Calculated properties

GaIn₃P₃Sb in Amm2; DFT (LDA); cell volume per atom 25.5 Å3/atom
Lu₅SbTeO₁₂ in P1; MACE-MPA-0+D3(BJ) (machine-learned potential); cell volume per atom 12.9 Å3/atom
Cu₃Pd in P6₃/mmc; MEAM (force field); cell volume per atom 12.0 Å3/atom; vs experimental value: Cu3Pd (P4/mmm): volume = 12.50 Å³/atom (diffraction)
Ti2RuB2 in P4/mbm; DFT-PBEsol; cell volume per atom 10.7 Å3/atom
Zn₆Sb₃AsO₁₂ in Pc; DFT-r2SCAN; cell volume per atom 16.1 Å3/atom
Ag7Al3 in Pmm2; DFT-PBEsol; cell volume per atom 16.4 Å3/atom
Ti2SiAsTe2 in P-4m2; r²SCAN+D3(BJ); cell volume per atom 20.7 Å3/atom
W₅Nb₂Mo in Cmcm; DFT-PBEsol; cell volume per atom 16.0 Å3/atom
AlRh₄ in I4/m; DFT-r2SCAN; cell volume per atom 13.7 Å3/atom
La2GaAlSi4 in Amm2; HSE12s; cell volume per atom 20.4 Å3/atom
RuMnCaSi₂ in I4̄m2; PET-OMat-S (machine-learned potential); cell volume per atom 16.7 Å3/atom
Nb4RuIrCo6 in P2/m; DFT-PBEsol; cell volume per atom 13.0 Å3/atom
ZnV₂N in P6₃/mmc; PET-MAD-S 1.6 (machine-learned potential); cell volume per atom 11.5 Å3/atom
MgLaNi2Ga2 in P-3m1; DFT-PBEsol; cell volume per atom 17.6 Å3/atom
PbCdOCl2 in P21/c; DFT-HSE06; cell volume per atom 23.6 Å3/atom
Be₈Se₇O in P3m1; DFT-r2SCAN; cell volume per atom 15.7 Å3/atom
Cr₅Re in P1̄; PET-OMat-S (machine-learned potential); cell volume per atom 12.2 Å3/atom
Ni₂Pd₅ in I4/mmm; MEAM (force field); cell volume per atom 13.7 Å3/atom
InAu₈ in I4/mmm; SOGGA; cell volume per atom 17.1 Å3/atom
MoTi₄HfN₆ in C2/m; PET-OMAD-S (machine-learned potential); cell volume per atom 9.8 Å3/atom
Ga₂Co₂Y in P4/nmm; MACE-MPA-0 (machine-learned potential); cell volume per atom 16.1 Å3/atom
Al₂Sc₆O in Fm3̄m; DFT-PBEsol; cell volume per atom 18.6 Å3/atom
AuV₂S₄ in Imm2; r²SCAN+rVV10; cell volume per atom 18.7 Å3/atom
AlFe₂MnNb₂ in Cmcm; DFT-HSE06 (remark: doubtful); cell volume per atom 15.2 Å3/atom
Al₂InN₃ in Imm2; PET-OMat-S (machine-learned potential); cell volume per atom 12.2 Å3/atom
tetragonal scheelite VBiO₄; DFT-PBEsol; cell volume per atom 12.6 Å3/atom; vs experimental value: VBiO4 (Pbcn): volume = 13.44 Å³/atom (diffraction)
Co₅NbSc₄ in P4/mmm; DFT-PBEsol; cell volume per atom 14.5 Å3/atom
RaLi₂GeSe₄ in I4̄2m; DFT-HSE06; cell volume per atom 26.7 Å3/atom
Ag₃AsS₄ in Pmn2₁; DFT-HSE06; cell volume per atom 23.1 Å3/atom; vs experimental value: volume = 22.33 Å³/atom (diffraction)
Mo₄S₂Te₃Se₃ in Pm; r²SCAN+rVV10+SOC; cell volume per atom 21.7 Å3/atom
CuPt₃Fe₂ in P4/mmm; EAM (force field); cell volume per atom 12.8 Å3/atom
Ga₃CuPd₄Ce₂ in P4̄m2; PET-OMat-S (machine-learned potential); cell volume per atom 18.9 Å3/atom